{"compound": "Sc2Se", "space_group": "#164", "method": "rev-vdW-DF2", "cell volume per atom [Å^3/atom]": 22}
{"compound": "Ti5Ni3Pd3Al", "space_group": "#44", "system": "at 9 GPa", "method": "PET-OMat-S (machine-learned potential)", "cell volume per atom [Å^3/atom]": 14}
{"compound": "Zn3SeTe2", "space_group": "#21", "system": "biaxial ε_∥ = +0.75%, (001) plane", "method": "MACE-MPA-0 (machine-learned potential)", "cell volume per atom [Å^3/atom]": 25}
{"compound": "CaSn2Cd3O6", "space_group": "#99", "method": "rev-vdW-DF2", "cell volume per atom [Å^3/atom]": 19}
{"compound": "Ti4W5", "space_group": "I4/mmm", "method": "PET-MAD-S 1.6 (machine-learned potential)", "cell volume per atom [Å^3/atom]": 16}
{"compound": "Pb2SnTi3O9", "space_group": "#123", "method": "MACE-MPA-0 (machine-learned potential)", "cell volume per atom [Å^3/atom]": 12}
{"compound": "CaCuO2", "space_group": "#65", "system": "+0.5% strain applied along the [001] axis", "method": "r2SCAN meta-GGA", "cell volume per atom [Å^3/atom]": 12}
{"compound": "Mg3Y4Co2", "space_group": "#10", "method": "DFT (PBEsol)", "cell volume per atom [Å^3/atom]": 23}
{"compound": "carbon ditelluride", "space_group": "#136", "method": "optB86b-vdW", "cell volume per atom [Å^3/atom]": 35}
{"compound": "α-TeVO4", "system": "biaxial ε_∥ = +1%, (100) plane", "method": "PET-OMat-S+D3(BJ) (machine-learned potential)", "cell volume per atom [Å^3/atom]": 13, "experiment": "unstrained TeVO4 (P21/c): volume = 13.41 Å³/atom (diffraction)"}
{"compound": "Ba2LiO2F", "space_group": "#166", "method": "SevenNet-0 (machine-learned potential)", "cell volume per atom [Å^3/atom]": 23}
{"compound": "CePtSi", "space_group": "#109", "method": "r2SCAN meta-GGA", "cell volume per atom [Å^3/atom]": 21}
{"compound": "WV2MoSe8", "space_group": "#8", "system": "biaxial ε_∥ = -1.6%, (100) plane", "method": "rev-vdW-DF2", "cell volume per atom [Å^3/atom]": 20}
{"compound": "nitrogen", "space_group": "#71", "method": "HSE06+D3", "remark": "doubtful: two programs disagree under rev-vdW-DF2", "cell volume per atom [Å^3/atom]": 21}
{"compound": "RbCaSbBr6", "space_group": "#162", "method": "DFT (PBEsol)", "cell volume per atom [Å^3/atom]": 37}
{"compound": "CaPt2Au4", "space_group": "I4/mmm", "system": "-1.2% uniaxial strain along [110]", "method": "DFT (PBEsol)", "cell volume per atom [Å^3/atom]": 18}